Computed values

| formula | symmetry | functional | result | measured |
|---|---|---|---|---|
| Cs₂O (cesium oxide) | P4₂/mnm | r2SCAN meta-GGA | magnetic moment 0.00 μ_B/atom | - |
| CuFeO₂ (cuprous ferrite) | Pna2₁ | r²SCAN+U | V/N 11.9 Å^3/atom | CuFeO2 (R-3m): volume = 11.41 Å³/atom (diffraction) |
| MnRhZrO₅ (manganese rhodium zirconium oxide) | Cc | r²SCAN+U | max. atomic moment 3.35 μ_B; magnetization 0.00 T; energetic preference for ferromagnetism over the lowest-lying alternative ordering -1 meV per magnetic atom | - |
| YMn₂AlGe (yttrium manganese aluminum germanide) | I4mm | r2SCAN meta-GGA | bulk elastic modulus 80 GPa | - |
| Mn-Co-Ga compound Mn₂CoGa | Imm2 | r2SCAN meta-GGA | formation energy per atom -0.23 eV atom⁻¹ | - |
| Co₂Sc₂Se₅ (cobalt scandium selenide) | C2/m | r²SCAN+rVV10 | V/N 20.8 Å^3/atom | - |
| Cr(BF₄)F₂ | C2/m | r²SCAN+U | formation energy per atom -3.01 eV atom⁻¹ | - |
| Ni-Pt compound NiPt | Pm3̄m | DFT (PBEsol) | magnetic moment 0.00 μ_B/atom | Ni0.5Pt0.5 (alloy, Fm-3m): saturation moment per atom = 0.22 μB (average moment per atom) |
| BiAlO₃ (bismuth aluminum oxide) | P2₁ | r2SCAN meta-GGA | formation energy per atom -2.24 eV atom⁻¹ | - |
| FrAcPo₂ | R3̄m | r²SCAN+rVV10 | ρ 7.32 g/cm3; decomposition energy ΔEd (compound minus competing phases) -96 meV per atom | - |
| CuV₆O₁₅ (copper vanadium oxide) | Fmm2 | r2SCAN meta-GGA | ρ 3.53 g/cm3; decomposition energy ΔEd (compound minus competing phases) 26 meV per atom; cohesive energy per atom 5.74 eV atom⁻¹; density of states at the Fermi energy 0.13 per eV per atom | - |
| Ag₂Nb₂S₅ (silver niobium sulfide) | P2₁/m | r²SCAN+rVV10 | formation energy per atom -0.86 eV atom⁻¹ | - |